Zr4GaC2 (Cmcm), neutral vacancy on the Zr sublattice (4-fold site), 42-atom supercell; DFT (r2SCAN); average displacement of first-nearest-neighbor atoms away from the defect site: 0.192 Å; maximum change in position of a host atom: 0.194 Å
RbCrSe2 (R3m); DFT (PBEsol); maximum local spin moment: 2.816 Bohr magnetons
VMo2 (C2/m), (001) surface, 8.7 Å film; hybrid DFT (HSE06); computed band gap: 0.00 eV
Mg4AuZn3 (10-10) surface (R-3m), 5.3 Å slab; HSE03; electron work function: 3.77 eV
BaSi6 (Cmcm), neutral interstitial B, 28-atom supercell; SOGGA; D(E) averaged from about 0.4 eV below to about 0.4 eV above EF: 0.343 states/eV per atom
NbS (P-3m1), Mn-on-Nb substitution, site fraction 1/18; SCAN+rVV10 (remark: doubtful: it includes the strain energy of another functional's geometry); substitution energy: 0.40 eV
CuAgBrCl3 (P1); optB88-vdW (remark: doubtful: it includes the strain energy of another functional's geometry); E_f: -0.64 eV per atom
Ta4GaGeC2 (11-20) surface (P-6m2), 6.3 Å slab; DFT (r2SCAN); D(E) averaged from about 0.2 eV below to about 0.2 eV above EF: 0.461 states/eV per atom
NiBi4 (P4/nbm); DFT (r2SCAN) (remark: doubtful); computed band gap: 0.00 eV
BaCa2Zn11 (Immm); SG4; computed band gap: 0.00 eV
W6Ni7 (R-3m); r²SCAN+rVV10; atomic volume: 12.6 Å^3/atom
Mn2Al (I4/mmm); DFT (PBEsol); computed band gap: 0.00 eV
ZnCd4Se4S (I-4); DFT (r2SCAN); onset energy of strong light absorption (abs. coeff. 10/μm): 2.877 eV; 589 nm reflectivity: 21.22 %; n(589 nm): 2.679; imaginary refractive index (589 nm): 0.260; n(193 nm): 1.843; imaginary refractive index (193 nm): 1.750
KNa2Ga3Te6 (C2/m); OFR2 (remark: doubtful: it includes the strain energy of another functional's geometry); alloy formation enthalpy from the R-3m parent compounds NaGaTe2 and KGaTe2: 3.730 meV/atom
Mg2Zn3S5 (C2); r²SCANh; atomic volume: 20.8 Å^3/atom
BiInSe3 (Pnma), (100) surface, 4.9 Å film; DFT (r2SCAN); computed band gap: 1.02 eV; vs measured: BiInSe3 (alloy, R-3m): band gap = 0.85 eV (film, optical)